Simulation summary

Task: estimate the PET-OMat-S (machine-learned potential) result for Fe4P (P-43m) (remark: without LO-TO splitting).
Answer: top optical phonon 417 cm-1

Q: What does MACE-MPA-0 (machine-learned potential) give for KLaSn₂O₆ (potassium lanthanum tin oxide) (P4/mmm) (remark: without LO-TO splitting)?
A: The top optical phonon is 704 cm-1.

Task: estimate the PET-MAD-S 1.6 (machine-learned potential) result for AlGaNP (R3m) (remark: without LO-TO splitting).
Answer: top optical phonon 680 cm-1

Q: What does PET-OMAD-S+D3(BJ) (machine-learned potential) give for Mg₃SeTe₂ (P3m1) (remark: without LO-TO splitting)?
A: The top optical phonon is 311 cm-1.

Q: What does PET-OMat-S (machine-learned potential) give for Sn (P63/mmc) (remark: without LO-TO splitting)?
A: The top optical phonon is 179 cm-1.
Experiment gives Sn (β-Sn, I41/amd) a highest zone-centre phonon of 132.5 cm⁻¹ (Γ5 mode, neutron scattering).

Task: estimate the CHGNet 0.3.0 (machine-learned potential) result for NaCuSe (sodium copper selenide) (P4/nmm) (under uniaxial strain of +2% in the [110] direction, other dimensions fixed) (remark: without LO-TO splitting).
Answer: top optical phonon 137 cm-1

Q: What does DFT-PBE give for InGaTe2 (I4/mcm) (+3.6% biaxial strain in the (001) plane, other dimensions held) (remark: without LO-TO splitting)?
A: The top optical phonon is 211 cm-1.

Q: What does PBE+D3(BJ) give for GeSSe (P3m1) (remark: without LO-TO splitting)?
A: The top optical phonon is 376 cm-1.

Task: estimate the PW91 result for LiZnN (F-43m) (+1.6% biaxial strain in the (110) plane) (remark: without LO-TO splitting).
Answer: top optical phonon 461 cm-1

Task: estimate the MACE-MPA-0 (machine-learned potential) result for Cu3HgC (Pm-3m) (-2.4% biaxial strain in the (001) plane) (remark: without LO-TO splitting).
Answer: top optical phonon 516 cm-1

Q: What does DFT-PBEsol give for Rb₂PtC₂ (rubidium platinum carbide) (P3̄m1) (remark: without LO-TO splitting)?
A: The top optical phonon is 1791 cm-1.
Experimentally, Rb2PtC2 (P-3m1) has a highest zone-centre phonon of 1833 cm⁻¹ (powder, Raman).

Task: estimate the PBE+D3(BJ) result for ordered In₀.₅Ga₀.₅S (P6̄m2) (using the InGaSe₂ cell parameters) (remark: without LO-TO splitting).
Answer: top optical phonon 299 cm-1

Task: estimate the MACE-MPA-0 (machine-learned potential) result for hcp Mn (P63/mmc) (remark: without LO-TO splitting).
Answer: top optical phonon 135 cm-1

Q: What does MACE-MPA-0 (machine-learned potential) give for W3MoSi8 (C2/m) (remark: without LO-TO splitting)?
A: The top optical phonon is 402 cm-1.

Q: What does DFT-PBE give for SbTaO₄ (Cmmm) (remark: without LO-TO splitting)?
A: The top optical phonon is 714 cm-1.

Task: estimate the GFN1-xTB (tight binding) result for Al₅GaP₆ (aluminum gallium phosphide) (P31m) (ε_biax = -0.8% in the (0001) plane) (remark: without LO-TO splitting).
Answer: top optical phonon 394 cm-1

Q: What does DFT-PBEsol give for ordered Ba₀.₅Sr₀.₅ZrO₃ (Pmm2) (remark: without LO-TO splitting)?
A: The top optical phonon is 752 cm-1.

Task: estimate the EAM (force field) result for TiW (Cmmm) (+0.8% biaxial strain in the (010) plane) (remark: without LO-TO splitting).
Answer: top optical phonon 274 cm-1

Q: What does DFT-PBEsol give for rock-salt cesium bromide (under 1 GPa) (remark: without LO-TO splitting)?
A: The top optical phonon is 85 cm-1.
In experiments on CsBr (Pm-3m) at ambient pressure, the highest zone-centre phonon is 76.39 cm⁻¹ (measured phonon dispersion).

Task: estimate the PET-OMat-S (machine-learned potential) result for Zn₃WS₆ (zinc tungsten sulfide) (Fm3̄m) (remark: without LO-TO splitting).
Answer: top optical phonon 444 cm-1

Q: What does GFN1-xTB (tight binding) give for wurtzite silicon carbide (ε_biax = +0.75% in the (0001) plane) (remark: without LO-TO splitting)?
A: The top optical phonon is 708 cm-1.
As measured, unstrained SiC (3-layer polytype, F-43m) has a highest zone-centre phonon of 795 cm⁻¹ (Raman).

Task: estimate the rev-vdW-DF2 result for PbSnO2 (P4mm) (+3.6% biaxial strain in the (001) plane, other dimensions held) (remark: without LO-TO splitting).
Answer: top optical phonon 365 cm-1

Task: estimate the r2SCAN+rVV10 result for rock-salt tin monophosphide (Fm3̄m) (remark: without LO-TO splitting).
Answer: top optical phonon 132 cm-1

Q: What does MACE-MPA-0 (machine-learned potential) give for ordered Sn₀.₅Si₀.₂₅Ge₀.₂₅S₂ (Pmmm) (remark: without LO-TO splitting)?
A: The top optical phonon is 348 cm-1.

Task: estimate the DFT-PBEsol result for Ni₄TiAl₃ intermetallic (Im3̄m) (remark: without LO-TO splitting).
Answer: top optical phonon 353 cm-1

Q: What does DFT (LDA) give for α-germanium telluride (+1.6% biaxial strain in (112̄0), no Poisson relaxation) (remark: without LO-TO splitting)?
A: The top optical phonon is 143 cm-1.
Measurements on unstrained GeTe (rhombohedral, R3m) find a highest zone-centre phonon of 123 cm⁻¹ (A1 mode, Raman).

Task: estimate the DFT (LDA) result for CaSe₂ (calcium selenide) (I4/mmm) (remark: without LO-TO splitting).
Answer: top optical phonon 234 cm-1

Task: estimate the rigid-ion Morse (force field) result for rutile tin dioxide (P4₂/mnm) (ε_biax = -1% in the (001) plane) (remark: without LO-TO splitting).
Answer: top optical phonon 881 cm-1
In experiments on unstrained SnO2 (P42/mnm), the highest zone-centre phonon is 781 cm⁻¹ (Raman).

Q: What does DFT-PBEsol give for Ruddlesden-Popper strontium orthotitanate (I4/mmm) (remark: without LO-TO splitting)?
A: The top optical phonon is 557 cm-1.
As measured, Sr2TiO4 (I4/mmm) has a highest zone-centre phonon of 578 cm⁻¹ (powder, Raman).

Task: estimate the DFT-PBE result for B₂NP (R3m) (ε_biax = +2% in the (0001) plane) (remark: without LO-TO splitting).
Answer: top optical phonon 957 cm-1

Task: estimate the SevenNet-0+D3(BJ) (machine-learned potential) result for YGaAlN₃ (yttrium gallium aluminum nitride) (I4mm) (remark: without LO-TO splitting).
Answer: top optical phonon 735 cm-1

Q: What does DFT-PBEsol give for cubic perovskite HgCsF₃ (remark: without LO-TO splitting)?
A: The top optical phonon is 353 cm-1.